First-principles data

Crystal & Symmetry & System & experiment & Functional & Remark & Calculated bandgap [eV] \\
\hline
FLaTe & P6$_{3}$/mmc, hexagonal & fixed LaSeF cell & - & HSE06 & - & 1.4 \\
Pd$_{2}$Ta$_{5}$ & I4/mmm, tetragonal & +2.4% isotropic strain within the (001) plane & - & LAK & - & 0.0 \\
FeNi$_{2}$Te$_{3}$ & R$\bar{3}$c, rhombohedral & - & - & PBEsol+SOC & - & 0.0 \\
CMg$_{2}$ & Fm$\bar{3}$m, cubic & +1.5% isotropic strain within the (001) plane & - & r2SCAN & - & 1.0 \\
Cu$_{3}$Ir$_{2}$Pt & P$\bar{6}$m2, hexagonal & +1.5% isotropic strain within the (0001) plane & - & rev-vdW-DF2 & - & 0.0 \\
CaMg$_{3}$Te$_{4}$ & Pm$\bar{3}$m, cubic & - & - & r2SCAN & - & 0.8 \\
Pb6S5Se & P-3m1 & - & - & HSE03 & - & 0.7 \\
Ge$_{2}$NbSb$_{2}$Zr & P4mm, tetragonal & -2% isotropic strain within the (001) plane & - & HSE06 & - & 0.0 \\
Heusler AlCo$_{2}$Nb & Fm$\bar{3}$m, cubic & - & - & PBEsol & - & 0.0 \\
half-Heusler CoSbTi & - & +1.5% isotropic strain within the (001) plane & - & PBEsol & - & 1.0 \\
ZrS2 & Pbca & - & ZrS2 (1T octahedral layered, P-3m1): band gap 1.68 eV & GFN1-xTB (tight binding) & - & 0.8 \\
HfS$_{4}$Ti & P$\bar{3}$m1, trigonal & +3.6% isotropic strain within the (0001) plane & - & r²SCAN+D3(BJ) & - & 0.5 \\
AlGaInN$_{3}$ & Pmm2, orthorhombic & - & - & HSE06 & - & 2.3 \\
RbAuS & Cmcm & on the lattice of CsAuS & - & PBEsol+D3(BJ) & - & 1.8 \\
Pb4SnSe2Te3 & R3m & -1.5% biaxial strain in the (0001) plane & - & LDA & doubtful: the gap is so narrow that the bands may be crossed or inverted & 0.1 \\
BaSb2B2O7 & R32 & - & - & r2SCAN & - & 3.0 \\
Ag$_{2}$Ba & P6/mmm, hexagonal & - & - & PBEsol & - & 0.0 \\
P4Se3O4 & Amm2 & - & - & HSE06 & doubtful: it relaxed to a cell whose proportions differ from the given one's by over 8% & 0.0 \\
LaPdSb & F$\bar{4}$3m, cubic & - & - & r2SCAN & - & 0.5 \\
AlN$_{2}$Sc & C2/m, monoclinic & +1% uniaxial strain parallel to [100] & - & PBEsol & - & 0.7 \\
LiNaO$_{4}$SiSr & I$\bar{4}$, tetragonal & -2% isotropic strain within the (001) plane & - & LDA & - & 4.6 \\
Ag2 Cl6 Na1 Sc1 & R-3 & ε_[1-100] = +1%, uniaxial & - & DD-r²SCANH & doubtful: differences from other cells or methods may come from unequal k-meshes, smearings or other settings & 6.0 \\
C$_{3}$Si$_{2}$Ti & Pmm2, orthorhombic & fixed ZrSi$_{2}$C$_{3}$ cell & - & HSE06 & - & 2.1 \\
AlS & C2/m, monoclinic & - & - & DD-r²SCANH & - & 2.8 \\